Computed values

When VNbCB (P3m1, trigonal) is calculated with r2SCAN, the mean density of states in a window of roughly ±0.2 eV centred on EF is 0.439 states/eV per atom, the Fermi-surface average of vF is 5.529 10⁵ m/s, the polarization-averaged intraband plasma energy is 6.034 eV, the bare in-plane plasma frequency ωp,ab is 5.886 eV, the c-axis Drude plasma frequency is 6.320 eV and the ρ0λ averaged over transport directions is 7.918 10⁻¹⁶ Ω m².
We ran PBEsol on tetragonal zirconia (under biaxial strain of +1% in the (001) plane) and found that its calculated bandgap energy is 3.77 eV. In experiments on unstrained ZrO2 (tetragonal, P42/nmc), the band gap is 5.8 eV.
When Y2InCu3O6 (C2/m, monoclinic) is calculated with LDA, the CBM effective mass is 0.76 m_0.
We ran r2SCAN on CaCd (Pm-3m, cubic) (constrained to the SrCd lattice) and found that its mean density of states in a window of roughly ±0.2 eV centred on EF is 0.717 states/eV per atom, its Fermi-surface average of vF is 7.140 10⁵ m/s, its isotropic shear modulus μ (Hill approximation) is 14.34 GPa, its VRH-averaged elastic modulus E is 32.75 GPa, its C11 is 28.59 GPa and its C12 is 8.57 GPa.
When kotulskite (palladium monotelluride) (under biaxial strain of -0.75% in the (0001) plane) is calculated with r2SCAN, the volume per atom is 21.6 Å³/atom. Experiment gives unstrained PdTe (P63/mmc) a volume of 21.17 Å³/atom (diffraction).
When SnO2 (I-42d) is calculated with PBE0@PBE, the calculated bandgap energy is 4.68 eV. Experimentally, SnO2 (rutile, P42/mnm) has a band gap of 3.5 eV.
We ran PBEsol on NiRhAl2 (P4/mmm, tetragonal) and found that its mean density of states in a window of roughly ±0.2 eV centred on EF is 0.422 states/eV per atom, its Fermi-surface average of vF is 4.764 10⁵ m/s, its isotropic shear modulus μ (Hill approximation) is 85.48 GPa, its VRH-averaged elastic modulus E is 223.1 GPa, its C11 is 264.9 GPa and its C12 is 147.7 GPa.
When Ru2PtNi (P-6m2, hexagonal) is calculated with PBEsol, the E_f is 0.16 eV atom⁻¹.
When beta-mercury sulfide is calculated with PBEsol (remark: doubtful), the direction-averaged CLTE at room temperature is 2.837 ×10⁻⁶ K⁻¹ and the macroscopic Grüneisen parameter at room temperature is 0.336. As measured, it has a linear thermal expansion coefficient of 7.7 10⁻⁶/K (zincblende, 300 K).
We ran MACE-MPA-0 (machine-learned potential) on B2 SrCd and found that its isotropic shear modulus μ (Hill approximation) is 16.06 GPa, its VRH-averaged elastic modulus E is 39.30 GPa, its C11 is 39.20 GPa, its C12 is 15.98 GPa, its C44 is 19.96 GPa and its Poisson's ratio (Hill) is 0.224.
When Cd2ZnSe3 (I-4m2) is calculated with mBJ, the hole effective mass mh* harmonically averaged over directions is 0.407 m_0.
When thallium chloride (Fm-3m, cubic) is calculated with WC, the hole effective mass mh* harmonically averaged over directions is 0.381 m_0. Measurements on TlCl (CsCl structure, Pm-3m) find a hole mass of 0.98 m_e (along perpendicular, polaron mass, X point).